Calculated properties

| Crystal | Symmetry | Case | experimental value | Functional | Remark | Result |
|---|---|---|---|---|---|---|
| SrClBr | R-3m, rhombohedral | (11-20) plane strained biaxially by -0.5% | - | r2SCAN+D3(BJ)-ATM | - | relative permittivity εr (electronic contribution, averaged over directions) 2.938; directionally averaged long-wavelength refractive index 1.714 |
| CdSrCs2Cl6 | Fm-3m, cubic | under biaxial strain of +1.6% in the (110) plane, other dimensions fixed | - | r2SCAN+D4 | - | relative permittivity εr (electronic contribution, averaged over directions) 2.700; directionally averaged long-wavelength refractive index 1.643 |
| BiAlScLiO6 | R3, rhombohedral | - | - | r²SCAN | - | relative permittivity εr (electronic contribution, averaged over directions) 4.597; directionally averaged long-wavelength refractive index 2.144 |
| α-Ga2O3 | R-3c, rhombohedral | uniaxial [1-100] strain of +4.5% | Ga2O3 (R-3c): refractive index 2.01 (film, 269 nm, at 633 nm, spectroscopic ellipsometry); unstrained Ga2O3 (α, corundum, R-3c): electronic permittivity 3.69 | r2SCAN+D4 | - | relative permittivity εr (electronic contribution, averaged over directions) 4.082; directionally averaged long-wavelength refractive index 2.020 |
| VGaO4 | I41/amd, tetragonal | lattice fixed to that of ScVO4 | - | AK13 | - | relative permittivity εr (electronic contribution, averaged over directions) 4.841; directionally averaged long-wavelength refractive index 2.200; extraordinary minus ordinary refractive index 0.049 |
| ordered ZnGa1.5Al0.5O4 | R-3m, rhombohedral | (0001) plane strained biaxially by +1.5% | - | r2SCAN+D4 | - | relative permittivity εr (electronic contribution, averaged over directions) 3.731; directionally averaged long-wavelength refractive index 1.931; extraordinary minus ordinary refractive index -0.037 |
| AgNa2Cl3 | Immm, orthorhombic | - | - | DFT-LDA | - | relative permittivity εr (electronic contribution, averaged over directions) 3.340; directionally averaged long-wavelength refractive index 1.827 |
| B2PAs | I-42d, tetragonal | -4.5% strain along [110], no Poisson relaxation | - | r2SCAN+D3(BJ) | doubtful | relative permittivity εr (electronic contribution, averaged over directions) 9.094; directionally averaged long-wavelength refractive index 3.016 |
| SbInSe3 | P21/m, monoclinic | lattice fixed to that of SbInS3 | - | GGA-PBEsol | doubtful | relative permittivity εr (electronic contribution, averaged over directions) 19.62; directionally averaged long-wavelength refractive index 4.429 |
| ZnBeTeSe | Pmc21, orthorhombic | - | - | PBEsol+D3(BJ) | - | relative permittivity εr (electronic contribution, averaged over directions) 7.496; directionally averaged long-wavelength refractive index 2.738 |
| Cd3Te2Cl2 | I213, cubic | - | - | AM05 | - | relative permittivity εr (electronic contribution, averaged over directions) 6.247; directionally averaged long-wavelength refractive index 2.499; extraordinary minus ordinary refractive index 0.000 |
| K2GeCl6 | I4/m, tetragonal | - | - | r2SCAN+D3(BJ)-ATM | - | relative permittivity εr (electronic contribution, averaged over directions) 2.896; directionally averaged long-wavelength refractive index 1.702 |
| Ga2AlInP4 | Cm | - | - | GGA-PBEsol | doubtful | relative permittivity εr (electronic contribution, averaged over directions) 12.52; directionally averaged long-wavelength refractive index 3.539 |
| GaLaOS2 | Pbcm, orthorhombic | - | - | GGA-PBEsol | - | relative permittivity εr (electronic contribution, averaged over directions) 7.199; directionally averaged long-wavelength refractive index 2.683 |
| Y2La2O4TeSe | Amm2, orthorhombic | - | - | r²SCAN | - | relative permittivity εr (electronic contribution, averaged over directions) 5.912; directionally averaged long-wavelength refractive index 2.431 |
| Li2MgThTe4 | P2/m | - | - | GGA-PBEsol | doubtful | relative permittivity εr (electronic contribution, averaged over directions) 9.090; directionally averaged long-wavelength refractive index 3.015 |